crystal & symmetry & system & functional & result & lab value \\
\hline
hexagonal InGaO3 & P6_3/mmc, No. 194 & - & GGA-PBEsol & V/N 11.6 Å³/atom & volume 11.42 Å³/atom (diffraction) \\
PbF4 & I4/mmm & - & HSEsol & calculated smallest direct gap 3.806 eV & - \\
trigonal ReMoS2Te2 & P3m1, No. 156 & +1% biaxial strain parallel to (0001) & PBE+D3(BJ) & near-Fermi-level density of states (DOS, window half-width ≈ 0.2 eV) 0.452 states/eV per atom; ΔE vs. the undeformed cell 1.824 meV per atom; mean in-plane normal stress in the tension-positive convention 1.580 GPa & - \\
cubic ordered Ge0.125Si0.875 & P-43m, No. 215 & - & GFN1-xTB (tight binding) & V/N 22.3 Å³/atom & - \\
monoclinic ordered Hg0.5Zn0.5S & Cm, No. 8 & - & GGA-PBE & formation energy from the elements -0.46 eV per atom & - \\
ZrTaC2 & R-3m & +1.2% shear strain between [0001] and [1-100] & GGA-PBE & near-Fermi-level density of states (DOS, window half-width ≈ 0.2 eV) 0.293 states/eV per atom; mean carrier speed at the Fermi energy 7.136 10⁵ m/s; ΔE vs. the undeformed cell 1.243 meV per atom; shear component of the stress tensor 2.722 GPa & - \\
monoclinic CoPt3Ge4 & Pm, No. 6 & +1.5% biaxial strain parallel to (001) & SevenNet-l3i5 (machine-learned potential) & V/N 16.0 Å³/atom & - \\
orthorhombic Hf2Ti2CrN5 & Imm2, No. 44 & - & DFT-LDA & near-Fermi-level density of states (DOS, window half-width ≈ 0.2 eV) 0.426 states/eV per atom; spin polarization P close to the Fermi level 0.07 % & - \\
stannite-type Cu2FeSnSe4 & - & +0.5% biaxial strain parallel to (001) & GGA-PBEsol & total magnetic moment per atom 0.00 μB/atom & - \\
monoclinic InGa2N3 & Cm, No. 8 & (100) plane strained biaxially by +2%, remaining dimensions unchanged & PBE0@PBE & calculated smallest direct gap 1.904 eV & - \\
beta-Li2SO4 & P21/c & -1.5% uniaxial strain along [010] & r²SCAN+D3(BJ) & ΔE vs. the undeformed cell 0.432 meV per atom; σ_uniaxial (tensile > 0) -0.810 GPa & - \\
rhombohedral ordered In0.5GaAl0.5O3 & R3, No. 146 & R3 configuration, 77% heteroatomic pairs & GGA-PBE & total energy with respect to the R3 configuration with 54% unlike-atom pairs 10.05 meV per atom & - \\
GaAl4As5 & Cm & - & GFN1-xTB (tight binding) & lowest zone-center optical phonon frequency (negative if imaginary) 55.03 1/cm & - \\
spinel HgCr2S4 & - & - & WC & near-Fermi-level density of states (DOS, window half-width ≈ 0.4 eV) 0.247 states/eV per atom; spin polarization P close to the Fermi level 88.24 %; largest atomic spin magnetic moment 2.687 μB & ordered moment 2.71 μB (for Cr, 4.2 K) \\
monoclinic Pb7Bi4Se13 & C2/m, No. 12 & uniaxial strain ∥ [100]: -0.5% & DFT-LDA & V/N 27.5 Å³/atom & unstrained Pb7Bi4Se13 (C2/m): volume 28.43 Å³/atom (100 K, diffraction) \\
Ta4WN5 & P-6m2 & - & r²SCAN & V/N 10.7 Å³/atom & - \\